Simulation summary

Calculations on the Ca-Nd-In compound Ca₂NdIn in Fm-3m with PBE yield an enthalpy of formation of -0.11 eV atom⁻¹.

Calculations on VS₂ (vanadium sulfide) in Pa-3 ((001) in-plane biaxial strain of +1%) with revPBE yield a computed E_g of 0.00 eV.

With Stillinger-Weber (force field), we obtain for CdZnSe₂ (cadmium zinc selenide) in R3m ((0001) in-plane biaxial strain of +1%) a lowest q = 0 optical phonon frequency ν_opt (minus sign if imaginary) of 72.72 cm⁻¹.

Calculations on In₄PAs₃ in I-42m with WC yield a cell volume per atom of 27.4 Å³ per atom.

With PET-OMat-S (machine-learned potential), we obtain for GeVCSn in P3m1 (remark: without LO-TO splitting) a top zone-centre optical mode of 586 cm⁻¹.

Calculations on kyanite (Al₂SiO₅) in P-1 ([001] axis strained by +3%, remaining dimensions unchanged) with PBEsol yield an electron effective mass of 0.39 m₀.

With LDA, we obtain for the Au-Cu-In compound Au₂CuIn in P4/mmm ((001) in-plane biaxial strain of +3%) a density of states within about 0.2 eV of the Fermi energy of 0.293 states/eV per atom and an average Fermi velocity of 11.57 10⁵ m/s.

Calculations on CrSe₃ (chromium selenide) in Ama2 with PBE+D3(BJ) (remark: doubtful) yield a cell volume per atom of 23.3 Å³ per atom.

With EAM (force field), we obtain for the Fe-Co-Pd compound Fe₂CoPd in P2/m a cell volume per atom of 12.4 Å³ per atom.

Calculations on InGaS₂ (indium gallium sulfide) in Pmn2₁ with RPBE+D3 yield an enthalpy of formation of -0.65 eV atom⁻¹.

With PBE, we obtain for MgCdPb2O4 in Pm an enthalpy of formation of -1.40 eV atom⁻¹.

Calculations on Ge₅C₇ in Cm ((010) in-plane biaxial strain of -2.25%) with PBEsol yield a density of states within about 0.4 eV of the Fermi energy of 0.143 states/eV per atom, an elastic strain energy of 5.661 meV/atom and an average in-plane stress (tensile positive) of -3.822 GPa.

Calculations on PbTiTe₃ (lead titanium telluride) in Amm2 with MS2 (remark: doubtful) yield a density of states within about 0.2 eV of the Fermi energy of 0.429 states/eV per atom.

Calculations on zincblende CdS in F-43m with PBEsol yield a cell volume per atom of 24.8 Å³ per atom. When it is measured, the volume is 24.81 Å³/atom (diffraction).

Calculations on scheelite LuVO₄ with PBEsol yield a lowest q = 0 optical phonon frequency ν_opt (minus sign if imaginary) of 112.4 cm⁻¹, an average high-frequency dielectric constant of 5.358, a directionally averaged long-wavelength refractive index of 2.315 and a n_e − n_o of -0.123.

With PBEsol, we obtain for BaSrZr₂O₆ (barium strontium zirconium oxide) in P4/mmm ((001) in-plane biaxial strain of +3.6%) a strain perpendicular to the (001) plane of -1.529 %.

With PBE, we obtain for NbVP₂ (niobium vanadium phosphide) in Imm2 a longest V bond length in the first coordination shell of 2.454 angstrom.

Calculations on a 2D form of NiO (nickel oxide) (uniaxially strained in-plane by -1.6%, normal to a shortest lattice vector) with PBE yield a mean nearest-neighbour (NN) spacing of 1.911 angstrom, an out-of-plane distance between the outermost atoms of 0.000 angstrom, a minimum first-shell distance around O of 1.911 angstrom, a longest O bond length in the first coordination shell of 1.911 angstrom and an in-plane strain perpendicular to the loading direction of 0.830 %.

With PET-MAD-S 1.6 (machine-learned potential), we obtain for Li₂SbPO₆ in R-3 a second-order elastic constant C44 of 155.2 GPa, a Poisson's ratio (Voigt–Reuss–Hill average) of 0.220, a longitudinal wave speed c_L in a polycrystal of 8.542 km s⁻¹, a polycrystalline transverse sound velocity of 5.116 km s⁻¹ and an elastic Debye temperature θ_D of 818.6 K.

With LDA, we obtain for RuIrO₄ (ruthenium iridium oxide) in Cmmm ((010) in-plane biaxial strain of -0.8%) a density of states within about 0.2 eV of the Fermi energy of 0.444 states/eV per atom, an elastic strain energy of 3.202 meV/atom and an average in-plane stress (tensile positive) of -6.506 GPa.

With PBEsol, we obtain for a 2D form of VTe₂ (vanadium telluride) a vacuum work function of 4.99 eV.

Calculations on La₂O₂Se in P-3m1 with PBEsol yield a lattice constant a of 4.046 angstrom, a c lattice constant of 7.093 angstrom, a crystallographic density D_x of 6.421 g/cc and a mean nearest-neighbour (NN) spacing of 2.531 angstrom. Experimentally, it has a = 4.07, c = 7.124 Å (hexagonal La2O3 type).

With r2SCAN, we obtain for SrCaRu2O6 in Imm2 a magnetic moment per atom of 0.40 μB per atom.

Calculations on a 2D form of AlB₃N₂P₂ with HSE06 yield an ionization energy of 5.92 eV.

With HSE06, we obtain for a sheet of BiBr3 an ionization energy of 7.96 eV.

With LAK, we obtain for HfTi₆C₇ (hafnium titanium carbide) in R-3m a computed E_g of 0.00 eV.

Calculations on AgAuBr₂ (silver gold bromide) in P3m1 (under 2 GPa) with PET-MAD-S 1.6+D3(BJ) (machine-learned potential) yield a cell volume per atom of 25.0 Å³ per atom.

Calculations on the W-Mo compound WMo in Cmmm with EAM (force field) yield a Hill-averaged shear modulus G_H of 140.0 GPa, a Young's modulus (Voigt–Reuss–Hill average) of 362.2 GPa and an energy relative to the CsCl-type phase of -11.30 meV/atom.

Calculations on cubic CaVO₃ in Pm-3m with PBE (remark: doubtful) yield a magnetic moment per atom of 0.07 μB per atom.

With PBE, we obtain for Ga₃Al₂N₅ (gallium aluminum nitride) in I-4m2 (+1.5% uniaxial strain parallel to [001]) a cell volume per atom of 11.4 Å³ per atom.

Calculations on CSiO4 in I41md (+2.4% uniaxial strain along [110]) with PBEsol yield an electron effective mass of 0.48 m₀.

With PBEsol, we obtain for a 2D form of InBiPBr (remark: doubtful) a vacuum work function of 4.81 eV.